{"compound": "InLiO2", "space_group": "I-42d", "method": "r2SCAN", "V/N [Å^3/atom]": 12.8}
{"compound": "ZrCu2P2", "space_group": "P-3m1", "method": "SOGGA11", "frequency of the lowest Γ-point optical mode (negative values denote imaginary frequencies) [cm-1]": 111.5}
{"compound": "LaYSbO2", "space_group": "I4mm", "method": "HSE06", "theoretical VBM–CBM gap [eV]": 0.00}
{"compound": "MoNbHf4", "space_group": "Cmmm", "method": "r²SCAN+D3(BJ)-ATM", "N(E) within ~0.4 eV of EF [states/eV per atom]": 1.028, "enthalpy of mixing ΔH_mix from the Cmmm end members Hf5Mo and Nb5Mo [meV per atom]": 77.96}
{"compound": "Sn2Pb2S3Se", "space_group": "R-3m", "method": "r2SCAN", "frequency of the lowest Γ-point optical mode (negative values denote imaginary frequencies) [cm-1]": -48.37}
{"compound": "Ti2CAs", "space_group": "R3m", "method": "TPSS", "E_f [eV atom⁻¹]": -0.96}
{"compound": "PbPtAsO6", "space_group": "P312", "method": "BLYP", "frequency of the lowest Γ-point optical mode (negative values denote imaginary frequencies) [cm-1]": 79.12}
{"compound": "ZnCdSeTe", "space_group": "P3m1", "system": "-3% (0001) biaxial strain", "method": "LDA", "theoretical VBM–CBM gap [eV]": 0.00}
{"compound": "Ag2Ir4Cd5Mg", "space_group": "I4/mmm", "method": "r2SCAN", "crystallographic density Dx [g/cm³]": 12.86, "mean nearest-neighbor separation [Å]": 2.781, "unit cell dimension a [Å]": 4.591, "lattice parameter c [Å]": 19.25, "average distance from Mg to its 14 nearest neighbors [Å]": 2.942, "average distance from Cd to its 14 nearest neighbors [Å]": 2.995}
{"compound": "InSbSeTe2", "space_group": "C2/m", "system": "+3% strain along [010], no Poisson relaxation", "method": "MACE-MPA-0+D3(BJ) (machine-learned potential)", "frequency of the lowest Γ-point optical mode (negative values denote imaginary frequencies) [cm-1]": 36.16}
{"compound": "CdGaInO4", "space_group": "R3m", "system": "constrained to the InGaZnO4 lattice", "method": "mBEEF", "theoretical minimum direct band gap [eV]": 1.749}
{"compound": "Ga2CuPd", "space_group": "P4/mmm", "system": "constrained to the PdCuAl2 lattice", "method": "AM05", "N(E) within ~0.2 eV of EF [states/eV per atom]": 0.214}
{"compound": "Sr2GeO4", "space_group": "P21/m", "system": "external pressure of 4 GPa", "method": "GW (G0W0@r²SCAN)", "theoretical VBM–CBM gap [eV]": 6.27}
{"compound": "V", "space_group": "Pm-3n", "method": "N12-SX", "theoretical VBM–CBM gap [eV]": 0.00, "observed": "V (Im-3m): band gap = 0 eV (a metal, no gap)"}
{"compound": "InCu4Mg", "space_group": "F-43m", "method": "HSE06", "V/N [Å^3/atom]": 14.7}
{"compound": "TiIrRhPt", "space_group": "Pmmm", "system": "-3% uniaxial strain along [100]", "method": "PBEsol", "remark": "without LO-TO splitting", "highest-frequency Γ mode without LO–TO splitting [cm-1]": 230}
{"compound": "Mg2ZnN2", "space_group": "I4/mmm", "system": "+2% uniaxial strain along [100]", "method": "r²SCAN+D4", "theoretical minimum direct band gap [eV]": 0.750}
{"compound": "Cu3ZnMg2", "space_group": "R-3m", "method": "SevenNet-0 (machine-learned potential)", "remark": "without LO-TO splitting", "highest-frequency Γ mode without LO–TO splitting [cm-1]": 285}
{"compound": "AlWNbTi", "space_group": "P4mm", "system": "external pressure of 2.5 GPa", "method": "r2SCAN", "remark": "without LO-TO splitting", "highest-frequency Γ mode without LO–TO splitting [cm-1]": 320}
{"compound": "Y2ZnGeN4", "space_group": "I-4", "method": "r2SCAN", "average electron effective mass [m₀]": 0.43}
{"compound": "Pt2Mn", "space_group": "Immm", "method": "r2SCAN", "remark": "not the ground state", "crystallographic density Dx [g/cm³]": 16.34, "mean nearest-neighbor separation [Å]": 2.719, "unit cell dimension a [Å]": 2.790, "lattice parameter b [Å]": 3.744, "lattice parameter c [Å]": 8.661, "mean bond length between the Mn site and its 12 nearest neighbours [Å]": 2.767}
{"compound": "Zn4STe3", "space_group": "R3m", "method": "r2SCAN", "unit cell dimension a [Å]": 4.206, "lattice parameter c [Å]": 41.12, "crystallographic density Dx [g/cm³]": 5.348, "mean nearest-neighbor separation [Å]": 2.526}
{"compound": "Mo2SSe2Te", "space_group": "P3m1", "system": "constrained to the Sn2SSe2Te lattice", "method": "LDA (VWN)", "N(E) within ~0.2 eV of EF [states/eV per atom]": 0.784, "spin polarization near the Fermi level [%]": 27.82, "largest atomic spin magnetic moment [Bohr magnetons]": 1.492}
{"compound": "GaIn2NSb2", "space_group": "P3m1", "system": "+1.5% (11-20) biaxial strain", "method": "HSE06", "N(E) within ~0.2 eV of EF [states/eV per atom]": 0.124}
{"compound": "ScCd2BiO6", "space_group": "R3", "method": "r2SCAN", "frequency of the lowest Γ-point optical mode (negative values denote imaginary frequencies) [cm-1]": 93.34, "relative permittivity εr (electronic contribution, averaged over directions)": 5.062, "directionally averaged long-wavelength refractive index": 2.250}
{"compound": "AgZnPd6Fe4", "space_group": "I4/mmm", "method": "HSE06", "remark": "doubtful: the cell isn't fully relaxed", "E_f [eV atom⁻¹]": -0.39}
{"compound": "vulcanite CuTe", "method": "rVV10", "frequency of the lowest Γ-point optical mode (negative values denote imaginary frequencies) [cm-1]": 64.03}
{"compound": "AlScPAs", "space_group": "R3m", "system": "-0.5% (11-20) biaxial strain", "method": "MS-B86bl", "V/N [Å^3/atom]": 24.9}
{"compound": "AlPtGe", "space_group": "F-43m", "system": "constrained to the PtAlSn lattice", "method": "HSE06", "remark": "without LO-TO splitting", "highest-frequency Γ mode without LO–TO splitting [cm-1]": 193}
{"compound": "Rb2TeSOF4", "space_group": "Cm", "method": "SevenNet-l3i5+D3(BJ) (machine-learned potential)", "E_f [eV atom⁻¹]": -1.95}
{"compound": "InSe", "space_group": "F-43m", "method": "r²SCAN+D3(BJ)", "crystallographic density Dx [g/cm³]": 4.738, "mean nearest-neighbor separation [Å]": 2.804, "unit cell dimension a [Å]": 6.476, "minimum In–neighbor distance d_min [Å]": 2.804, "observed": "InSe (rhombohedral, R3m): density = 5.59 g/cm³"}
{"compound": "Zn3Be3SeTe5", "space_group": "P3m1", "method": "r2SCAN", "directionally averaged hole effective mass (harmonic mean) [m₀]": 0.364}